We ran HSE06 on In2Ga3AsP4 (space group Imm2) and found that its calculated minimum vertical band gap is 1.588 eV and its hole eff. mass (directional harmonic avg.) is 0.209 m₀.
When YNbO4 (yttrium niobium oxide) (space group F-43m) is calculated with DD-r2SCANH, the calculated minimum vertical band gap is 8.762 eV. Measurements on YNbO4 (C2/c) find an optical gap of 4.1 eV (absorbance spectrum).
We ran GW (G₀W₀@HSE06) on Li3AsSe3S (space group Cm) and found that its calculated minimum vertical band gap is 3.494 eV.
We ran DD-RSH-CAM on Cs2SrPb2Se4 (cesium strontium lead selenide) (space group C2/m) (-1% (001) biaxial strain) and found that its calculated minimum vertical band gap is 2.119 eV.
When Si (space group P21/m) is calculated with r2SCAN0, the calculated minimum vertical band gap is 1.593 eV. In experiments on Si (phase not stated), the smallest direct gap is 3.4 eV (4.2 K, at Γ point).
When Zn2SnSiN4 (space group I-4) (-2% (001) biaxial strain) is calculated with PBEsol+D3(BJ), the calculated minimum vertical band gap is 1.566 eV.
When CaZnOS (space group P63mc) (+0.75% axial strain in the [11-20] direction) is calculated with r2SCAN+D3(BJ), the calculated minimum vertical band gap is 3.440 eV. Experiment gives unstrained CaZnOS (P63mc) a band gap of 4.27 eV (powder, diffuse reflectance).
We ran LDA on Li2ClBr (space group P-4m2) (P = 2 GPa) and found that its calculated minimum vertical band gap is 5.060 eV.
When GaAlPN (space group P-4m2) is calculated with HSE06 (remark: doubtful), the calculated minimum vertical band gap is 0.467 eV.
We ran HISS+SOC on TiPtS3Se (space group P3m1) and found that its calculated minimum vertical band gap is 1.022 eV.
When InGa6Sb7 (space group I-4m2) is calculated with HISS, the calculated minimum vertical band gap is 0.899 eV.
When Cd2Si2PSbAs2 (space group C2) is calculated with HSE06, the calculated minimum vertical band gap is 1.282 eV.
When BN (space group Fmm2) (-1% (010) biaxial strain) is calculated with HSE06, the calculated minimum vertical band gap is 6.029 eV. Experiment gives BN (hexagonal (layered), P63/mmc) a smallest direct gap of 6.42 eV (film, 300 K, photocurrent excitation spectroscopy).
When Rb2Na2MgZn3As4 (space group Fmm2) (P = 1.5 GPa) is calculated with DSH, the calculated minimum vertical band gap is 1.343 eV.
When SnSi3 (tin silicide) (space group Imm2) (-0.8% axial strain in the [001] direction) is calculated with HSE06, the calculated minimum vertical band gap is 0.819 eV, the energy difference ΔE with respect to the unstrained lattice is 0.653 meV/atom and the uniaxial normal stress (compression negative) is -1.120 GPa.
We ran HSE06 on Ag2SiSeTe2 (space group Cmc21) and found that its calculated minimum vertical band gap is 1.426 eV.
When Li4SnSiS6 (space group Cm) is calculated with HISS, the calculated minimum vertical band gap is 4.281 eV.
When SrMg2P2O8 (space group R-3) (on the lattice of BaMg2P2O8) is calculated with MGGAC, the calculated minimum vertical band gap is 6.538 eV.
We ran PBEsol on Ag2SiSe3 (space group P21/c) (-1.2% axial strain in the [010] direction) and found that its calculated minimum vertical band gap is 0.718 eV.
When YLuPSbO8 (space group I-4m2) (on the lattice of YLuPAsO8) is calculated with HISS, the calculated minimum vertical band gap is 6.326 eV.
We ran HSE06 on Ca2VN3 (space group C2/c) and found that its calculated minimum vertical band gap is 1.791 eV.
We ran PBEsol0+SOC on Pb3SnS4 (space group R-3m) (at 2 GPa) (remark: doubtful: the k-mesh, or the interpolation on it, may be too coarse) and found that its calculated minimum vertical band gap is 0.499 eV.
When KInC2O6 (space group R-3) (biaxially strained by +1.6% in the (0001) plane, cell otherwise fixed) is calculated with HISS, the calculated minimum vertical band gap is 7.027 eV, the energy difference ΔE with respect to the unstrained lattice is 3.548 meV/atom and the average in-plane stress (tensile positive) is 2.685 GPa.
We ran RS-DDH on BFCl2 (space group Cmcm) and found that its calculated minimum vertical band gap is 9.858 eV.
We ran GW (G₀W₀@r2SCAN) on CuAlSTe (space group Cc) and found that its calculated minimum vertical band gap is 2.190 eV.
When C2HgN2 (space group I-42d) (P = 1.5 GPa) is calculated with HSE06+D3(BJ), the calculated minimum vertical band gap is 6.238 eV.
When InAl3N4 (indium aluminum nitride) (space group P3m1) (+2.4% (0001) biaxial strain) is calculated with HSEsol, the calculated minimum vertical band gap is 2.658 eV.
When CsHg2InSe4 (cesium mercury indium selenide) (space group I222) is calculated with vdW-DF3-opt2, the calculated minimum vertical band gap is 1.204 eV.
When PbLaKSeTe2 (space group Cmcm) (same cell size and shape as PbLaAgSeTe2) is calculated with DSH+SOC, the calculated minimum vertical band gap is 1.242 eV.
We ran ωB97X on Cs2O (cesium oxide) (space group P42/mnm) and found that its calculated minimum vertical band gap is 5.658 eV. As measured, Cs2O (R-3m) has a smallest direct gap of 2.2 eV (powder, 4.2 K, optical absorption).
When BaAu2SiTe3Se (space group P1) (+0.8% axial strain in the [100] direction) is calculated with HSE06, the calculated minimum vertical band gap is 1.431 eV, the energy difference ΔE with respect to the unstrained lattice is 0.133 meV/atom and the uniaxial normal stress (compression negative) is 0.170 GPa.
When PbHfO3 (lead hafnium oxide) (space group P21/m) is calculated with HSE06, the calculated minimum vertical band gap is 3.861 eV. As measured, PbHfO3 (perovskite, Pbam) has a band gap of 3.4 eV (optical measurement).